Computed values

KIF6 (space group R-3) was studied in PBEsol, where its volume per atom equals 16 Å3/atom.

In experiments on unstrained BP (F-43m), the volume is 11.77 Å³/atom (diffraction). Within r2SCAN, zinc-blende boron phosphide (space group #216) (ε_[110] = +2%, uniaxial) is found to have a volume per atom of 12 Å3/atom.

Within PET-MAD-S 1.6 (machine-learned potential), the rubidium sodium zinc fluoride Rb₂NaZnF₆ (space group #225) is found to have a volume per atom of 15 Å3/atom.

In₃AlSb₂As₂ (space group #5) was studied in LDA, where its volume per atom equals 29 Å3/atom.

In experiments on InNbO4 (P2/c), the volume is 11.96 Å³/atom (diffraction). Within HSE06, wolframite-type indium niobate is found to have a volume per atom of 12 Å3/atom.

Within SCAN, MgY3N (space group Pm-3m) (+3% biaxial strain in the (001) plane) is found to have a volume per atom of 24 Å3/atom.

Within vdW-DF-cx, Cs₂BiOF₅ (space group #107) is found to have a volume per atom of 22 Å3/atom.

Within LDA, the hafnium platinum sulfide HfPt₃S₈ (space group #164) (remark: doubtful: it relaxed to a cell whose proportions differ from the given one's by over 8%) is found to have a volume per atom of 18 Å3/atom.

Within r2SCAN, the cesium lithium palladium fluoride CsLiPdF₆ (space group #149) is found to have a volume per atom of 17 Å3/atom.

Within r2SCANh+SOC, the cesium silver yttrium chloride CsAg₂YCl₆ (space group #148) is found to have a volume per atom of 34 Å3/atom.

Within PBEsol, the Ba-Mg-Au compound Ba₂MgAu (space group #123) is found to have a volume per atom of 34 Å3/atom.

the La-Lu-Ga compound LaLu₂Ga₂ (space group #139) was studied in PET-OMat-S (machine-learned potential), where its volume per atom equals 26 Å3/atom.

Within r2SCAN, the Au-Pt-Sn compound AuPt₂Sn (space group #123) is found to have a volume per atom of 17 Å3/atom.

Within PBEsol, InGa2Al2As5 (space group I-4m2) is found to have a volume per atom of 24 Å3/atom.

Within PET-OMAD-S (machine-learned potential), the Pt-Pd compound Pt₄Pd (space group #166) is found to have a volume per atom of 15 Å3/atom.

Within optB86b-vdW, WIrRh2 (space group Cmcm) is found to have a volume per atom of 14 Å3/atom.

Within SCAN+rVV10, HfZr₃STe₇ (space group #156) is found to have a volume per atom of 30 Å3/atom.

the cesium indium gallium selenide Cs₂InGaSe₄ (space group #5) was studied in r2SCAN, where its volume per atom equals 37 Å3/atom.

Within SevenNet-0 (machine-learned potential), Sr₂AlO₃H (space group #107) (under biaxial strain of -1.5% in the (110) plane) is found to have a volume per atom of 13 Å3/atom.

Experimentally, unstrained SiC (24-layer polytype, R3m) has a volume of 10.37 Å³/atom (diffraction). 4H-silicon carbide (under biaxial strain of -1.2% in the (0001) plane) was studied in GFN1-xTB (tight binding), where its volume per atom equals 11 Å3/atom.

Al5P2As2Sb (space group R3m) (at 1.5 GPa) was studied in MACE-MPA-0 (machine-learned potential), where its volume per atom equals 23 Å3/atom.

the hafnium niobium oxide HfNb₂O₇ (space group #205) was studied in PET-OMAD-S+D3(BJ) (machine-learned potential), where its volume per atom equals 19 Å3/atom.

TiSnSeTe₃ (space group #156) was studied in rVV10, where its volume per atom equals 29 Å3/atom.

Within HSE06, Ba2ScO3 (space group Immm) (+0.75% uniaxial strain along [001]) is found to have a volume per atom of 18 Å3/atom.